According to r²SCAN, InZnAgMn [P4mm] has an average volume per atom of 16.9 Å^3/atom.
According to PET-MAD-S 1.6+D3(BJ) (machine-learned potential), ZrAg2Cl6 [R-3] has an average volume per atom of 24.4 Å^3/atom.
At the r²SCAN level, Ti3Zr3Ge2As [P-62m] shows an average volume per atom of 17.9 Å^3/atom.
At the MACE-MPA-0 (machine-learned potential) level, PdMn3C [Pm-3m] (remark: not the ground state) shows an average volume per atom of 12.0 Å^3/atom.
At the CHGNet 0.3.0+D3(BJ) (machine-learned potential) level, In3NaP2Te2 [P-4m2] shows an average volume per atom of 31.1 Å^3/atom.
According to PET-OMat-S (machine-learned potential), Zn2PtSc3 [P-3m1] has an average volume per atom of 18.4 Å^3/atom.
At the LDA level, CdMgO2 [I-42d] shows an average volume per atom of 13.3 Å^3/atom.
According to LDA, AuMg5 [P4/mmm] has an average volume per atom of 20.2 Å^3/atom.
At the PET-OMat-S+D3(BJ) (machine-learned potential) level, SnAlAgSe4 [I-4] shows an average volume per atom of 26.4 Å^3/atom.
According to PET-MAD-S 1.6 (machine-learned potential), ZnAg2SiO4 [Pc] (uniaxial strain ∥ [001]: +0.5%) has an average volume per atom of 13.0 Å^3/atom. As measured, unstrained ZnAg2SiO4 (Pc) has a volume of 12.98 Å³/atom (diffraction).
At the LDA level, orthorhombic AgCNS [Pnnm] shows an average volume per atom of 18.1 Å^3/atom. In the lab, AgCNS (Pnnm) shows a volume of 20.16 Å³/atom (diffraction).
According to r²SCAN, CrGeS2 [R-3m] (remark: not the ground state) has an average volume per atom of 19.6 Å^3/atom.